Co₅CuMo₂ (Amm2, #38)
functional: DFT-r2SCAN
remark: doubtful: a missing or small moment may come from starting with too little spin, or none
formation energy: 0.20 eV per atom

VPd5Si (P4/mmm)
functional: DFT (LDA)
remark: doubtful: it includes the strain energy of another functional's geometry
formation energy: -0.44 eV per atom

CdSiP2 (I-42d), +1.5% biaxial strain in the (001) plane
functional: MACE-MPA-0 (machine-learned potential)
energy relative to the unstrained cell: 2.853 meV/atom
mean in-plane stress, positive in tension: 1.371 GPa

PtCoAs (F4̄3m, #216)
functional: DFT-PBEsol
formation energy: -0.11 eV per atom

Cr₇V (I4/mmm, #139)
functional: DFT-HSE06
remark: without LO-TO splitting
highest zone-center phonon frequency: 386 cm⁻¹

Sn₂Cd₃Se₂Te₃ (C2/m, #12)
functional: rVV10
calculated band gap: 0.00 eV

Sc₄SiGeO₁₀ (I4̄m2, #119), shear strain of +1.5% between the [110] and [001] directions
functional: RS-DDH
calculated smallest direct gap: 5.441 eV

Ag₂MgGeTe₄ (P1, #1)
functional: DFT-r2SCAN
remark: doubtful: the gap is so narrow that the bands may be inverted
hole mass (harmonic mean over directions): 0.159 m_e

Zn₃Pd₂Ce (P6/mmm, #191), keeping the CeFe₂Zn₃ lattice
functional: DFT (LDA)
density of states within about 0.4 eV of the Fermi level: 1.467 states/eV per atom
largest spin moment on one atom: 0.000 μB

Al₅Nb (R32, #155)
functional: HSEsol
lowest optical phonon at the zone centre (negative if imaginary): 159.1 cm⁻¹

GdRbS₂ (P6₃/mmc, #194)
functional: HLE17
net magnetic moment: 1.75 μB per atom

TaNbN2 (Pmma)
functional: DFT-PBEsol
density of states within about 0.2 eV of the Fermi level: 0.188 states/eV per atom

PdCrSe4 (P2/m), spins alternating (001) planes
functional: DFT-HSE06
calculated band gap: 0.00 eV

AlCu₄ (R3̄m, #166), shear strain of +1.8% between the [0001] and [112̄0] directions
functional: EAM (force field)
energy relative to the unstrained cell: 0.622 meV/atom
shear stress: 0.894 GPa

CoLaSi (P4/nmm, #129)
functional: DFT-r2SCAN
net magnetic moment: 0.11 μB per atom

Y6ScAlN8 (P2/m)
functional: DFT-r2SCAN
volume: 13.5 Å³ per atom

Fe6CSi2 (P-62m), spins ferromagnetic
functional: DFT-HSE06
net magnetic moment: 1.63 μB per atom

D022 Pd₃Nb
functional: DFT-r2SCAN
density of states within about 0.2 eV of the Fermi level: 0.455 states/eV per atom
mean Fermi velocity: 4.726 10⁵ m/s

BaSrO₄ (C2/m, #12)
functional: DFT-r2SCAN
density: 5.229 g/cm³
mean distance to the nearest neighbour: 1.876 Å
lattice constant a: 7.749 Å
lattice constant b: 3.658 Å
lattice constant c: 7.377 Å
β of the conventional cell: 118.7 °

TiNbAs (P4/nmm)
functional: HISS
lowest optical phonon at the zone centre (negative if imaginary): 70.38 cm⁻¹

TiLaP₂ (R3̄m, #166)
functional: DFT-PBEsol
elastic Debye temperature: 409.8 K

Mg4ZrAg5 (P4/mmm), +1% biaxial strain in the (110) plane
functional: DFT-r2SCAN
calculated band gap: 0.00 eV

Hf₃SrBa₂O₉ (P4/mmm, #123)
functional: SCAN
calculated band gap: 4.16 eV

C₁₀F₈ (P2₁/c, #14), +2.4% uniaxial strain parallel to [010]
functional: rVV10
remark: doubtful
mean electron effective mass: 8.14 electron masses

Co₄MnTi (F4̄3m, #216), (001) plane strained biaxially by +3%, remaining dimensions unchanged
functional: DFT-r2SCAN
remark: doubtful
net magnetic moment: 1.57 μB per atom

In₂AuAg₂Co (P4̄m2, #115)
functional: DFT (LDA)
remark: doubtful: it includes the strain energy of another functional's geometry
formation energy: 0.11 eV per atom

rock-salt HgS
functional: DFT-HSE06
remark: doubtful
shear modulus (Hill average): 17.45 GPa
Young's modulus (Hill average): 48.74 GPa
Poisson's ratio (Hill average): 0.397
longitudinal speed of sound in a polycrystal: 3.324 km/s
transverse speed of sound in a polycrystal: 1.373 km/s
elastic Debye temperature: 168.0 K
measured: HgS (cinnabar, P3121): longitudinal speed of sound 2.4 km/s, transverse speed of sound 1.27 km/s; HgS (phase not stated): Debye temperature 152 K (calorimetric, extrapolated to 0 K)

Ni9AlSn2 (P4/mmm)
functional: DFT-r2SCAN
formation energy: -0.23 eV per atom

chalcopyrite MgSiAs₂, biaxial ε∥ = -3%, (100) plane
functional: DFT-HSE06
lattice constant c: 10.37 Å
density: 3.722 g/cm³
mean distance to the nearest neighbour: 2.396 Å
shortest distance from Mg to its first shell of neighbours: 2.589 Å
longest distance from Mg to its first shell of neighbours: 2.597 Å
strain normal to the (100) plane: 2.805 %
measured: unstrained MgSiAs2 (I-42d): a = 5.908, c = 10.6 Å

fcc Rh, -1.2% uniaxial strain parallel to [111]
functional: DFT-r2SCAN
volume: 13.6 Å³ per atom
measured: unstrained Rh (Fm-3m): volume 13.75 Å³/atom (diffraction)

RuLuCa₂O₆ (C2/m, #12)
functional: DFT-PBEsol
largest spin moment on one atom: 1.928 μB

PtGe4 (P3121)
functional: DFT-PBEsol
remark: doubtful: the average over energy may be far from the value at the Fermi level itself, and can even change the other way
density of states within about 0.4 eV of the Fermi level: 0.270 states/eV per atom